Simulation summary

## MgSiN2 in P3m1
PBE results
calculated Eg: 1.51 eV
experiment: MgSiN2 (wurtzite-type superstructure, orthorhombic, Pna21): band gap = 5.6 eV (powder, X-ray absorption and emission spectroscopy)

## cubic AlN in F-43m, #216, under biaxial strain of -1% in the (111) plane
PBE+D3(BJ)-ATM results
lowest ω_opt(Γ) (< 0 if imaginary): 663.2 cm^-1

## trigonal Ge3Si2C in P3m1, #156, under biaxial strain of +2% in the (11-20) plane
PBEsol results
density of states within about 0.2 eV of the Fermi energy: 0.095 states/eV per atom
ΔE vs. the undeformed cell: 8.755 meV atom⁻¹
average in-plane stress (tensile positive): 3.857 GPa

## tetragonal TaNiAl2 in I4/mmm, #139, in the unit cell of TaNiGa2
PBE results
calculated Eg: 0.00 eV

## monoclinic ordered Ga1.5Al0.5O3 in Cm, #8, under biaxial strain of -1.5% in the (001) plane
HSE06@PBE results
calculated Eg: 4.63 eV
experiment: Ga1.5Al0.5O3 (alloy, monoclinic beta, C2/m): band gap = 5.15 eV (film, XPS energy loss onset)

## orthorhombic BaZrSe3 in Pnma, #62
PET-OMAD-S (machine-learned potential) results
bulk modulus B: 46 GPa

## monoclinic CoPt3Ni2 in C2/m, #12, under biaxial strain of +1.5% in the (001) plane
EAM (force field) results
average volume per atom: 12.9 Å^3/atom

## trigonal ordered Cd0.5Hg0.5S in P3m1, #156, under biaxial strain of -3.6% in the (10-10) plane
PBEsol results
lowest ω_opt(Γ) (< 0 if imaginary): 25.40 cm^-1